Sr₂OS (11-20) surface (R-3m), film thickness 3.9 Å; PBEsol; ionization potential (IP) 4.27 eV
VWS₄ (C2/m), freestanding sheet, 1 layer thick; optB88-vdW; vacuum work function 6.08 eV
ordered Ta₀.₅Nb₀.₅As₀.₅P₀.₅ (010) surface (Pc), film thickness 9.6 Å; PBE (remark: doubtful); vacuum work function 4.19 eV
AlCuNi (100) surface (I4mm), film thickness 7.3 Å; PBEsol; vacuum work function 4.47 eV
quartz (SiO₂) (P3₂21), (0001) facet, film thickness 7.3 Å; PW91 (remark: doubtful: it includes the strain energy of another functional's geometry); E_surf 2.30 J m-2 [experimental value: SiO2 (quartz, P3121): mean surface energy 0.78 J/m² (powder)]
α-GeS, freestanding sheet, 1 layer thick; HSE03; E_vac − E_CBM 3.12 eV [experimental value: GeS (Pnma): electron affinity 4.11 eV (photoemission ionisation energy minus band gap)]
GaCu₂Sr (11-20) surface (R-3m), film thickness 6.4 Å; PBEsol; mean nearest-neighbour distance 2.588 Å; film thickness t from the outermost nuclear positions 4.452 Å; shortest interatomic distance 2.416 Å
LiSbSe₂ (010) surface (P2₁/m), film thickness 11.5 Å; revPBE+D3(BJ); ionization potential (IP) 4.78 eV
In₂O₃ (R3m); r2SCANh+D4; calculated largest spacing between adjacent energy levels near the Fermi level 1.873 eV; calculated E_LUMO − E_HOMO 1.873 eV [experimental value: In2O3 (Ia-3): band gap 2.6 eV (298 K, indirect)]
SnCdCu₂O₄ (010) surface (C2/m), film thickness 4.9 Å; PBEsol; E_surf 0.94 J m-2
ordered Mg₀.₂₅Zn₀.₇₅O (11-20) surface (P3m1), film thickness 4.8 Å; HSE06@PBE; calculated smallest direct gap 3.698 eV [experimental value: Mg0.25Zn0.75O (alloy, P63mc): band gap 3.83 eV (film, optical absorption)]
GaIn₅Se₆, freestanding sheet; LAK (remark: doubtful: it includes the strain energy of another functional's geometry); heat of formation -0.67 eV atom⁻¹
CdSiN₂ (11-20) surface (R3m), film thickness 6.3 Å; PBEsol; E_surf 0.60 J m-2
ordered Sn₀.₂Ge₀.₈Te (R3m); rev-vdW-DF2; heat of formation -0.14 eV atom⁻¹
RuCoSi2 (P21), (100) surface, 13.8 Å film; r2SCAN; electronic density of states near the Fermi level (within about 0.2 eV) 0.336 states/eV per atom; degree of spin polarisation around E_F 7.66 %; maximum site-projected spin moment 0.988 μB
GeSiO4 (Cmmm), (010) surface, 12.2 Å film; LDA; ionization potential (IP) 8.08 eV
ordered Bi₂Se₁.₅Te₁.₅ (C2/m); r2SCAN+D3(BJ); heat of formation -0.34 eV atom⁻¹
Ti2Ag (I4/mmm), (001) surface, 5.9 Å film; PBE+rVV10L; electronic density of states near the Fermi level (within about 0.2 eV) 2.095 states/eV per atom
Al₄GaScIn₂O₁₂ (P1); r2SCAN (remark: doubtful: two programs disagree under PBEsol); hole effective mass m_h* harmonically averaged over directions 5.746 m_e
Ta₂Se₈I (I422), substitutional Te impurity at the I site, 1/4 substitution; PBEsol; unit-cell edge length a 9.338 Å; length of lattice vector c 12.75 Å; average distance from the dopant site to its 4 nearest neighbors 2.993 Å; change in average atomic volume -1.708 %
HgP₄ (010) surface (P2₁/c), film thickness 15.6 Å; r2SCAN+rVV10; E_vac − E_CBM 4.43 eV
B20 CoGe (P213), neutral Ge vacancy, 32-atom cell; mBJ; calculated E_LUMO − E_HOMO 0.000 eV
zinc blende GaSb, substitutional Cd impurity at the Ga site, 25% Cd-doped; PBEsol; calculated E_LUMO − E_HOMO 0.000 eV
GeSiN₂O (010) surface (Cc), film thickness 5.7 Å; PBE; mean nearest-neighbour distance 1.683 Å; film thickness t from the outermost nuclear positions 4.378 Å; shortest interatomic distance 1.627 Å